Calculations on cubic Laves phase NbCr2 with r2SCAN meta-GGA yield an E_f of 0.15 eV atom⁻¹. In the lab, it shows a formation enthalpy of -8.701 kJ/mol (drop solution calorimetry).
With optB88-vdW, we obtain for Nd3Ni13B2 in P6/mmm, #191 an E_f of -0.40 eV atom⁻¹.
With rVV10, we obtain for C15 TmPt2 an E_f of -1.06 eV atom⁻¹.
With optB88-vdW, we obtain for aluminum triiodide in P21/c, #14 an E_f of -0.68 eV atom⁻¹. In experiments on it, the formation enthalpy is -315 kJ/mol (298 K).
With r2SCAN meta-GGA, we obtain for CsPbI2Br in Pnma, #62 an E_f of -1.30 eV atom⁻¹.
With vdW-DF3-opt2, we obtain for CdI2-type titanium(IV) telluride an E_f of -0.71 eV atom⁻¹. When TiTe2 (P-3m1) is measured, the formation enthalpy is -50.9 kcal/mol.
Calculations on wurtzite InN in P63mc with PET-OMATPES (a learned potential that was trained on r²SCAN), at its own relaxed structure and not DFT's yield an E_f of -0.08 eV atom⁻¹. Experiment gives it a formation enthalpy of -4.2 kcal/mol, or -0.0911 eV/atom (298 K).
Calculations on chalcopyrite-type zinc tin antimonide with HSE06 hybrid DFT yield an E_f of -0.12 eV atom⁻¹.
Calculations on 3C-gallium monophosphide with DFT-LDA yield an E_f of -0.41 eV atom⁻¹. Experimentally, GaP (F-43m) has a formation enthalpy of -102.5 kJ/mol (zincblende, 300 K).
With HSE06, corrected for spin-orbit coupling, we obtain for Rb3Sb2Br9 in P-3m1, #164 an E_f of -1.22 eV atom⁻¹.
With PET-OMATPES (a learned potential that was trained on r²SCAN), at its own relaxed structure and not DFT's, we obtain for B2 ScCu in Pm-3m, #221 an E_f of -0.27 eV atom⁻¹.
With PBE0, we obtain for indium monobromide in Cmcm, #63 an E_f of -0.74 eV atom⁻¹. Measurements on it find a formation enthalpy of -175.3 kJ/mol (298.15 K).